When NbSi (Pnma) is calculated with DFT (r2SCAN), the mean atomic volume is 15 Å3/atom.

As measured, RbSr2Nb3O10 (P4/mmm) has a volume of 14.48 Å³/atom (diffraction). We ran DFT (r2SCAN) on Dion–Jacobson perovskite RbSr2Nb3O10 and found that its mean atomic volume is 15 Å3/atom.

We ran r2SCAN+rVV10 on Ge2Te3 (P-31m) and found that its mean atomic volume is 29 Å3/atom.

We ran DFT (r2SCAN) on Fe4Pd5 (I4/mmm) and found that its mean atomic volume is 14 Å3/atom.

As measured, Sr2GeSe4 (Ama2) has a volume of 28.70 Å³/atom (diffraction). We ran DFT (r2SCAN) on gamma-Sr2GeSe4 and found that its mean atomic volume is 29 Å3/atom.

When MgOsF6 (R-3) is calculated with DFT (r2SCAN), the mean atomic volume is 13 Å3/atom.

When Cu2CdSiTe2S2 (Fmm2) is calculated with DFT (r2SCAN), the mean atomic volume is 23 Å3/atom.

When Bi3InO6 (Cmc21) is calculated with r2SCANh, the mean atomic volume is 16 Å3/atom.